DFT results

Rb2PbCl6 (Fm-3m) by DFT (PBEsol) → mean atomic volume 29.4 Å3/atom; vs experimental value: volume = 29.63 Å³/atom (diffraction)
ScGaN2 (P4/mmm), at 6 GPa by DFT (PBE) → mean atomic volume 10.5 Å3/atom
CsKCl2 (R-3m, rhombohedral), +0.5% equibiaxial strain in (0001) by DFT (PBEsol) → mean atomic volume 35.6 Å3/atom
B2 NiTi (Pm-3m) by EAM (force field) → mean atomic volume 14.2 Å3/atom; vs experimental value: NiTi (P21/m): volume = 13.64 Å³/atom (diffraction)
Li2MgZrO4 (I-4m2, tetragonal), uniaxial strain ∥ [001]: +1.6% by rigid-ion Morse (force field) → mean atomic volume 10.0 Å3/atom
LiCdC12 (P6/mmm, hexagonal) by r2SCAN meta-GGA (remark: doubtful: it relaxed to a cell whose proportions differ from the given one's by over 8%) → mean atomic volume 12.2 Å3/atom
Hf2ZrS6 (R-3), +2% biaxial strain in the (0001) plane by PBE+D3(BJ) → mean atomic volume 22.3 Å3/atom
Ga8P7As (R3), +2% biaxial strain in the (0001) plane by DFT (PBEsol) → mean atomic volume 19.2 Å3/atom
PbGe5 (C2/m, monoclinic), uniaxial strain ∥ [100]: +1.5% by WC → mean atomic volume 26.3 Å3/atom
Au4In7Sb (Amm2, orthorhombic), uniaxial strain ∥ [010]: -3% by DFT (PBEsol) → mean atomic volume 23.4 Å3/atom
NaNO2 (sodium nitrite) (Imm2, orthorhombic), uniaxial strain ∥ [010]: +0.8% by DFT (PBEsol) → mean atomic volume 13.4 Å3/atom; vs experimental value: unstrained NaNO2 (Imm2): volume = 13.83 Å³/atom (diffraction)
WTi3Si4 (Pm, monoclinic) by PET-MAD-S 1.6 (machine-learned potential) → mean atomic volume 14.4 Å3/atom